* NaAlSbH in P63mc: DFT (PBEsol) elastic constant C13 12.50 GPa, elastic constant C33 33.90 GPa, elastic constant C44 14.07 GPa, Poisson's ratio (Hill average) 0.233, longitudinal speed of sound in a polycrystal 4.055 km/s, transverse speed of sound in a polycrystal 2.394 km/s
* CsGeSbBr6 in P312: r2SCAN+D3(BJ) (remark: doubtful) hole mass (harmonic mean over directions) 3.662 m_e
* Sr2SnO4 in Cmce, biaxial ε∥ = -3%, (100) plane: hybrid DFT (HSE06) calculated smallest direct gap 5.149 eV, energy relative to the unstrained cell 22.35 meV/atom, mean in-plane stress, positive in tension -8.409 GPa [experiment: unstrained Sr2SnO4 (Cmce): optical gap 4.6 eV (roughly, at an unstated temperature, by optical absorption)]
* W2HfSi2C5 in P3m1: BLYP density of states within about 0.2 eV of the Fermi level 0.556 states/eV per atom
* AgAlCl3Br in P1: DFT (PBEsol) static dielectric constant 5
* CsHTe in P21/m: DFT (PBEsol) volume 38 Å³ per atom
* Ga3Al2N5 in I-4m2: TASK calculated smallest direct gap 3.664 eV [experiment: Al0.4Ga0.6N (alloy, wurtzite, P63mc): band gap 4.22 eV (film, 295 K, optical transmission)]
* NaNiO2 in P21/c: r2SCAN+rVV10 net magnetic moment 0.2 μB per atom